Simulation summary

Q: What does HSEsol give for the (110) surface of Ir3CoSi2 (Pmc21) (3.5 Å film)?
A: The net moment is 0.49 μB/atom.

Q: What does vdW-DF-C09 give for a neutral Se-on-Zr antisite defect (next to 1 S, 4 Se and 1 Te) in a sheet of Zr3S2Se3Te (27-atom simulation cell, with respect to the elemental phases) (remark: doubtful: it includes the strain energy of another functional's geometry)?
A: The defect formation energy is 5.07 eV.

Q: What does OFR2 give for Sb on the Sn site (site 4 of 4) in ordered SnS1.5Se0.25Te0.25 (P3m1) (substituted fraction x = 1/16) (remark: doubtful: it includes the strain energy of another functional's geometry)?
A: The substitution energy is 1.00 eV.

Task: estimate the PBEsol result for Sb substituting for Cd (next to 4 Te) in Cd4STe3 (Pmm2) (1 in 16) (remark: doubtful).
Answer: substitution energy 2.25 eV

Q: What does r2SCAN give for Au on the Pd site (4-fold site) in Pd7BiAs2 (Fmmm) (substituted fraction x = 1/21)?
A: The substitution energy is 1.15 eV.

Q: What does PBEsol give for Cl on the F site (site 2 of 4) in BaBr2F8 (I-4) (substituted fraction x = 1/32)?
A: The lattice constant a is 9.923 Å, the mean distance from the doped site to its nearest neighbour is 2.309 Å and the change in volume per atom is 2.770 %.

Q: What does EAM (force field) give for Ag3Cu7(1 1 0) (P4/mmm) (4.0 Å thin film)?
A: The surface energy is 1.18 J/m2.

Q: What does r2SCAN give for Pd on the Cu site (site 2 of 5) in SrZrCu10 (Pmmm) (substituted fraction x = 1/20)?
A: The density of states within about 0.4 eV of the Fermi level is 0.508 states/eV per atom.

Task: estimate the r2SCAN result for Sc3HfC2Sb2(11-20) (P3m1) (5.1 Å thin film).
Answer: work function 3.84 eV

Q: What does SOGGA give for the (10-10) surface of LaScNi2Ga2 (P-3m1) (11.0 Å film) (remark: doubtful: it includes the strain energy of another functional's geometry)?
A: The surface energy is 1.82 J/m2.

Task: estimate the MS0 result for a neutral Pt vacancy (next to 4 Ir and 8 Pt) in Ir4Pt5 (I4/mmm) (27-atom cell, Ir-rich) (remark: doubtful: it includes the strain energy of another functional's geometry).
Answer: defect formation energy 1.36 eV

Q: What does LDA give for the neutral Ag vacancy (11-fold site) in Ag5InF8 (I-4) (calculated in a cell of 28 atoms)?
A: The calculated gap between filled and empty levels is 0.163 eV.

Task: estimate the r2SCAN result for Hf2Nb2Ta3TiC8 (P1).
Answer: energy of formation -0.90 eV/atom

Task: estimate the r2SCAN result for InB2P2As (P3m1).
Answer: energy of formation 0.05 eV/atom

Q: What does r2SCAN give for scheelite-type CaMoO4?
A: The energy of formation is -2.76 eV/atom.
In experiments on it, the formation enthalpy is -1546 kJ/mol (298 K, Kubaschewski's thermochemical tables).

Q: What does MACE-MPA-0 (machine-learned potential) give for C substituting for O in LaYSbO2 (I4mm) (1 in 10)?
A: The substitution energy is 8.10 eV.

Task: estimate the r2SCAN result for F on the O site (site 3 of 3) in NaFeSe2O8 (C2/m) (substituted fraction x = 1/24).
Answer: net spin moment of the cell 14 μB and largest spin moment on one atom 3.921 μB

Task: estimate the MACE-MPA-0 (machine-learned potential) result for MoPd2 (R-3m).
Answer: volume 15.2 Å³/atom

Task: estimate the SevenNet-0 (machine-learned potential) result for the (100) surface of TaPtNiCu (I-4m2) (3.8 Å film).
Answer: surface energy 1.78 J/m2

Q: What does r2SCAN+SOC give for neutral interstitial B in Ag6Zn6Sn (C2/m) (calculated in a cell of 26 atoms)?
A: The density of states within about 0.4 eV of the Fermi level is 0.240 states/eV per atom.

Q: What does r2SCAN give for Ag2CdSiS4 (I-42m)?
A: The hole mass (harmonic mean over directions) is 0.973 m_e.

Task: estimate the r2SCAN result for InGa3AsBiSb2 (Fmm2).
Answer: energy of formation -0.19 eV/atom

Q: What does HSE06 give for Pd6Cu2Ge (P-62m)?
A: The calculated band gap is 0.00 eV.

Q: What does PBEsol give for TaRuGe (P-6m2)?
A: The density of states within about 0.2 eV of the Fermi level is 0.485 states/eV per atom, the mean Fermi velocity is 5.989 10⁵ m/s, the shear modulus (Hill average) is 94.65 GPa, the Young's modulus (Hill average) is 251.0 GPa, the elastic constant C11 is 422.0 GPa and the elastic constant C12 is 238.8 GPa.

Task: estimate the r2SCAN result for a (100) slab of SrAu2Al2 (~9 Å thick, indexed on the ordered crystal's axes).
Answer: density of states within about 0.2 eV of the Fermi level 0.594 states/eV per atom

Task: estimate the r2SCAN result for In on the Hg site (next to 1 Se and 3 Te) in ordered Cd0.25Hg0.75Se0.25Te0.75 (Amm2) (substituted fraction x = 1/12).
Answer: calculated gap between filled and empty levels 0.000 eV

Task: estimate the r2SCAN result for Zr2Fe3Si (P6_3/mmc).
Answer: net moment 0.73 μB/atom

Q: What does PBEsol give for ZrTi2WN2(0 1 0) (Amm2) (6.9 Å thin film)?
A: The density of states within about 0.2 eV of the Fermi level is 0.872 states/eV per atom.

Q: What does PET-OMat-S (machine-learned potential) give for Au substituting for Pt (site 4 of 4) in Pt9CuSn2 (P4/mmm) (1 in 18)?
A: The substitution energy is 0.25 eV.

Task: estimate the PBEsol result for a (110) slab of PdAl (~10 Å thick, outermost Al replaced by In).
Answer: mean distance to the nearest neighbour 2.533 Å, height between the outermost atoms 10.37 Å and distance from a replaced site to the nearest atom of the rest of the film 2.695 Å

Task: estimate the r2SCAN+D3(BJ) result for a neutral La-on-Ca antisite in Ca2LaN2 (R-3m) (35-atom cell, from the pure elements).
Answer: defect formation energy -0.72 eV

Q: What does PBEsol give for Sc substituting for Ta in Ta6GaSb (Pm-3) (1 in 24)?
A: The substitution energy is 0.10 eV.